According to DFT (r2SCAN), PdRuGe in F-43m has a bulk modulus of 188 GPa.
According to DFT (PBEsol), Mg1 O2 Zn1 in R3m, No. 160 (under uniaxial strain of +2.25% in the [11-20] direction) has a bulk modulus of 129 GPa.
At the DFT (PBEsol) level, Al1 B2 N3 in I-4m2, No. 119 ((001) biaxial strain, ε = -0.8%) shows a bulk modulus of 315 GPa.
At the PET-OMat-S (machine-learned potential) level, Cu2 Na1 in P6/mmm, No. 191 shows a bulk modulus of 32 GPa.
At the EAM (force field) level, Ag3 Pt1 in Pmmm, No. 47 shows a bulk modulus of 135 GPa.
As measured, LiBr (Fm-3m) has a bulk modulus of 23.8 GPa (rocksalt, 293 K). According to DFT (PBEsol), rock salt LiBr has a bulk modulus of 29 GPa.
According to DFT-LDA, Mg1 Sc1 in Pm-3m, No. 221 (cell parameters taken from ScAg) has a bulk modulus of 91 GPa.
At the DFT (PBEsol) level, Al3 N2 P1 in P3m1, No. 156 shows a bulk modulus of 130 GPa.
According to DFT-LDA, Ga1 Pd2 Sc1 in Fm-3m, No. 225 has a bulk modulus of 162 GPa.
As measured, Ba (Im-3m) has a bulk modulus of 10.5 GPa (isothermal). According to DFT (PBEsol), Ba-I has a bulk modulus of 9 GPa.
At the PET-OMAD-S (machine-learned potential) level, As2 Mg2 Sr1 in P-3m1, No. 164 shows a bulk modulus of 48 GPa.
According to DFT-LDA, As1 Co1 Zr1 in F-43m, No. 216 has a bulk modulus of 178 GPa.
Experiment gives KBr (NaCl structure, Fm-3m) at ambient pressure a bulk modulus of 14.8 GPa (298 K, adiabatic). At the DFT (PBE) level, rock salt KBr in Fm-3m, No. 225 (pressurized to 6 GPa) shows a bulk modulus of 39 GPa.
Experiment gives TiAl (γ, P4/mmm) a bulk modulus of 110 GPa (298 K). At the DFT (PBEsol) level, γ-TiAl in P4/mmm, No. 123 shows a bulk modulus of 121 GPa.
According to DFT (PBEsol), Sn3SiC4 in P-43m has a bulk modulus of 154 GPa.
Experimentally, CuAlO2 (R-3m) has a bulk modulus of 200 GPa (high-pressure X-ray diffraction). At the DFT (PBEsol) level, delafossite CuAlO2 in R-3m shows a bulk modulus of 184 GPa.
According to DFT (PBEsol), C4 Ta3 Zr1 in Pmmm, No. 47 has a bulk modulus of 317 GPa.
According to DFT (r2SCAN), TiZrC2 in I41/amd has a bulk modulus of 240 GPa.
At the DFT (PBEsol) level, Hf1 Pt1 Ru1 Si2 in I-4m2, No. 119 shows a bulk modulus of 214 GPa.
At the DFT (PBEsol) level, Ga1 In1 N2 in P-4m2, No. 115 ((110) biaxial strain, ε = +2%) shows a bulk modulus of 147 GPa.
According to MACE-MPA-0 (machine-learned potential), N4 Ru1 Zr3 in I4/mmm, No. 139 has a bulk modulus of 227 GPa.
According to DFT (PBEsol), HfNbCN in I41md has a bulk modulus of 288 GPa.
According to EAM (force field), Ni1 Pd1 in I41/amd, No. 141 has a bulk modulus of 157 GPa.
According to DFT (PBE), Br4 Li3 Na1 in Pm-3m, No. 221 has a bulk modulus of 24 GPa.